First-principles data

Formula, Space group, Case, Theory, Remark, Result, experiment
Ir4RhAl5, P4/m, -, PET-OMAD-S (machine-learned potential), -, frequency of the lowest Γ-point optical mode (negative values denote imaginary frequencies) 107.1 cm⁻¹, -
YNiB2, Amm2, -, DFT-LDA, -, frequency of the lowest Γ-point optical mode (negative values denote imaginary frequencies) 148.7 cm⁻¹, -
Hf2W3Mn, R-3m, -, AM05, -, frequency of the lowest Γ-point optical mode (negative values denote imaginary frequencies) 115.6 cm⁻¹, -
AgCu2AsO4, I-42m, -, DFT (PBEsol), -, frequency of the lowest Γ-point optical mode (negative values denote imaginary frequencies) -89.89 cm⁻¹, -
V9Ti2Re, Cmmm, "(010)-plane biaxial strain: +3%, cell clamped out of plane", DFT (PBEsol), -, frequency of the lowest Γ-point optical mode (negative values denote imaginary frequencies) 127.5 cm⁻¹, -
In4NAs3, Amm2, -1.5% biaxial strain in the (001) plane, MACE-MPA-0 (machine-learned potential), -, frequency of the lowest Γ-point optical mode (negative values denote imaginary frequencies) 43.39 cm⁻¹, -
MoCu2, P6/mmm, -, r2SCAN meta-GGA, -, frequency of the lowest Γ-point optical mode (negative values denote imaginary frequencies) 76.33 cm⁻¹, -
Pd2Ag2Al, I4/mmm, -, PET-OMat-S (machine-learned potential), -, frequency of the lowest Γ-point optical mode (negative values denote imaginary frequencies) 78.94 cm⁻¹, -
lithium hexafluoroarsenate, C2/m, -, r2SCAN meta-GGA, -, frequency of the lowest Γ-point optical mode (negative values denote imaginary frequencies) -55.27 cm⁻¹; ε∞ (isotropic average) 1.933; directionally averaged long-wavelength refractive index 1.390, -
tetragonal lead titanate, -, uniaxial strain ∥ [100]: +1%, DFT (PBEsol), -, frequency of the lowest Γ-point optical mode (negative values denote imaginary frequencies) 87.49 cm⁻¹, -
MoRh, P4/mmm, -, PET-OMat-S (machine-learned potential), -, frequency of the lowest Γ-point optical mode (negative values denote imaginary frequencies) 145.1 cm⁻¹, -
Sr4MgTe5, I4/mmm, -, DFT (PBEsol), -, frequency of the lowest Γ-point optical mode (negative values denote imaginary frequencies) -91.06 cm⁻¹; ε∞ (isotropic average) 6.867; directionally averaged long-wavelength refractive index 2.621, -
GeF4, I-43m, at 6 GPa, r2SCAN+D3(BJ), doubtful, frequency of the lowest Γ-point optical mode (negative values denote imaginary frequencies) 151.9 cm⁻¹, -
Mg2GaPN4, Pmn21, -, PET-OMat-S (machine-learned potential), -, frequency of the lowest Γ-point optical mode (negative values denote imaginary frequencies) 149.0 cm⁻¹, -
titanium dioxide, Pna21, -, rigid-ion Morse (force field), -, frequency of the lowest Γ-point optical mode (negative values denote imaginary frequencies) 40.27 cm⁻¹, -
SrMg2N2, P-3m1, +2% biaxial strain in the (0001) plane, DFT (PBEsol), -, frequency of the lowest Γ-point optical mode (negative values denote imaginary frequencies) 135.9 cm⁻¹; average κL at 300 K 8.212 W/(m K); in-plane (⊥ c) lattice thermal conductivity at 300 K 8.830 W/(m K); lattice thermal conductivity in the c direction at 300 K 6.976 W/(m K); average κL at 300 K (isotopically pure) 8.316 W/(m K), -
aluminum monotelluride, R-3m, initial space group R-3m, rev-vdW-DF2, -, frequency of the lowest Γ-point optical mode (negative values denote imaginary frequencies) 48.80 cm⁻¹; average κL at 300 K 9.556 W/(m K); in-plane (⊥ c) lattice thermal conductivity at 300 K 13.58 W/(m K); average κL at 300 K (isotopically pure) 10.23 W/(m K), -
Y3In, P4/mmm, -, DFT-LDA, -, frequency of the lowest Γ-point optical mode (negative values denote imaginary frequencies) 93.58 cm⁻¹, -
stannite Ag2ZnSiSe4, I-42m, -, r2SCAN+D3(BJ)-ATM, -, frequency of the lowest Γ-point optical mode (negative values denote imaginary frequencies) 37.53 cm⁻¹, -
manganese metastannate, R-3, cell parameters taken from MgSnO3, HSE06 hybrid DFT, -, frequency of the lowest Γ-point optical mode (negative values denote imaginary frequencies) 150.9 cm⁻¹, -
NaAgO, Cmme, -, MACE-MPA-0 (machine-learned potential), -, frequency of the lowest Γ-point optical mode (negative values denote imaginary frequencies) 70.39 cm⁻¹, -
copper(II) sulfide, P63mc, -1.2% biaxial strain parallel to (0001), PET-OMat-S (machine-learned potential), -, frequency of the lowest Γ-point optical mode (negative values denote imaginary frequencies) 26.38 cm⁻¹, -
VGe2I6, C2/m, -, rVV10, -, frequency of the lowest Γ-point optical mode (negative values denote imaginary frequencies) 30.78 cm⁻¹, -
Mg2AgAl, P63/mmc, -, EAM (force field), -, frequency of the lowest Γ-point optical mode (negative values denote imaginary frequencies) -71.10 cm⁻¹, -
SrCa2As2, P-3m1, -1.2% biaxial strain parallel to (0001), DFT (PBEsol), -, frequency of the lowest Γ-point optical mode (negative values denote imaginary frequencies) 96.62 cm⁻¹; ε∞ (isotropic average) 7.442; directionally averaged long-wavelength refractive index 2.728, -
Si6CSn2Ge3, C2, -0.8% biaxial strain parallel to (001), SevenNet-0 (machine-learned potential), -, frequency of the lowest Γ-point optical mode (negative values denote imaginary frequencies) 67.19 cm⁻¹, -
ordered Mg0.5Hg0.5Te, P-4m2, "(001)-plane biaxial strain: +1%, cell clamped out of plane", vdW-DF3-opt1, -, frequency of the lowest Γ-point optical mode (negative values denote imaginary frequencies) 29.11 cm⁻¹, -
chalcopyrite ZnSnAs2, I-42d, -, DFT (PBEsol), -, frequency of the lowest Γ-point optical mode (negative values denote imaginary frequencies) 59.16 cm⁻¹; average κL at 300 K 15.39 W/(m K); in-plane (⊥ c) lattice thermal conductivity at 300 K 15.02 W/(m K); lattice thermal conductivity in the c direction at 300 K 16.13 W/(m K); average κL at 300 K (isotopically pure) 15.80 W/(m K), "thermal conductivity = 7.4 W/(m K) (298 K), thermal conductivity = 15 W/(m K) (chalcopyrite, 300 K), thermal conductivity = 5.6 W/(m K) (polycrystal, 300 K, flash thermal diffusivity)"
BiTeS2, C2, -, DFT-LDA, -, frequency of the lowest Γ-point optical mode (negative values denote imaginary frequencies) 33.24 cm⁻¹, -
RbKTl2In4Te4, C2/m, -, SevenNet-l3i5 (machine-learned potential), -, frequency of the lowest Γ-point optical mode (negative values denote imaginary frequencies) 16.95 cm⁻¹, -
In2Al2P3As, R3m, -, DFT-LDA, -, frequency of the lowest Γ-point optical mode (negative values denote imaginary frequencies) 40.24 cm⁻¹, -
CsGeSbCl6, P312, cell parameters taken from CsGeSbBr6, r2SCAN meta-GGA, -, frequency of the lowest Γ-point optical mode (negative values denote imaginary frequencies) -142.9 cm⁻¹; ε∞ (isotropic average) 2.890; directionally averaged long-wavelength refractive index 1.700; birefringence Δn (ne − no) -0.252, -